Calculated properties

Calculations on Ba5Sb3 (P4/mmm) (no spin) with r2SCAN meta-GGA yield a volume per atom of 45.2 Å³/atom.
With r2SCAN+D4, we obtain for CuF2 (Pbca) a volume per atom of 10.8 Å³/atom. Experiment gives CuF2 (P21/c) a volume of 11.57 Å³/atom (diffraction).
With r2SCAN+rVV10, we obtain for CsAgTe (P63/mmc) a volume per atom of 36.6 Å³/atom.
Calculations on Ca2CuAlSi2 (Pmmn) with DFT (PBE) yield a volume per atom of 21.2 Å³/atom.
With r2SCAN+rVV10, we obtain for RbI3 (Pnma) a volume per atom of 42.8 Å³/atom.
Calculations on GaGeTe (R-3m) with r2SCANh yield a volume per atom of 28.5 Å³/atom.
With DFT (PBE), we obtain for LiSi (I41/a) a volume per atom of 15.7 Å³/atom. In experiments on it, the volume is 15.70 Å³/atom (293 K, diffraction).
Calculations on TaCoSi (Pnma) with DFT (PBE) yield a volume per atom of 13.3 Å³/atom.
With r2SCAN+U+rVV10, we obtain for BaCrO2 (P4/mmm) a volume per atom of 15.4 Å³/atom.
With r2SCAN meta-GGA, we obtain for CsAgF6 (R-3) (treated as non-magnetic) a volume per atom of 17.5 Å³/atom.
With r2SCAN+rVV10, we obtain for MgSc2S4 (Fd-3m) a volume per atom of 21.4 Å³/atom. When it is measured, the volume is 21.43 Å³/atom (diffraction).
Calculations on SrMnP2 (Amm2) with r2SCAN meta-GGA yield a volume per atom of 21.5 Å³/atom.
Calculations on LaSbSe (P21/m) (treated as non-magnetic) with r2SCAN meta-GGA yield a volume per atom of 28.4 Å³/atom.
With r2SCAN meta-GGA, we obtain for Sc2Zr3Ge3B (P63/mcm) a volume per atom of 18.0 Å³/atom.
Calculations on Zr5Si3B (P63/mcm) with r2SCAN meta-GGA yield a volume per atom of 17.5 Å³/atom.
Calculations on Hf2S (P63/mmc) with HSE06+D3 yield a volume per atom of 18.3 Å³/atom.